Formation energy: calculated and measured

LaI3 (Cmcm). Calculations give -2.06 eV/atom with r2SCAN+D3(BJ), -1.778 eV/atom with r²SCAN, -1.542 eV/atom with PBEsol, -1.943 eV/atom with rev-vdW-DF2 and -1.773 eV/atom with r2SCAN+rVV10. Experiment gives -700.9 kJ/mol, or -1.816 eV/atom (formation enthalpy, PuBr3 type), -668.9 kJ/mol, or -1.733 eV/atom (formation enthalpy, 298 K), -167.4 kcal/mol, or -1.815 eV/atom (formation enthalpy, 298 K) and -166.9 kcal/mol, or -1.809 eV/atom (formation enthalpy).

CaAg (Cmcm). Calculations give -0.339 eV/atom with LDA, -0.307 eV/atom with PBEsol, -0.306 eV/atom with r²SCAN, -0.339 eV/atom with PBE and -0.286 eV/atom with HSE06. In the lab it is -56 kJ/mol, or -0.29 eV per atom (formation enthalpy, by solution calorimetry).

pyrochlore Eu2Sn2O7. Calculations give -2.553 eV/atom with r²SCAN. Measurements give -2889 kJ/mol, or -2.722 eV/atom (formation enthalpy, drop solution calorimetry with the oxides' enthalpies).

VBr2 (P-3m1). Calculations give -1.282 eV/atom with r2SCAN+rVV10, -1.209 eV/atom with r2SCAN+U+rVV10 and -1.443 eV/atom with HSE06+D3. Experiment gives -83 kcal/mol, or -1.2 eV/atom (formation enthalpy, CdI2 type, 298 K), -87.3 kcal/mol, or -1.26 eV/atom (formation enthalpy, 298 K) and -364.4 kJ/mol, or -1.259 eV/atom (formation enthalpy, hexagonal, 298 K).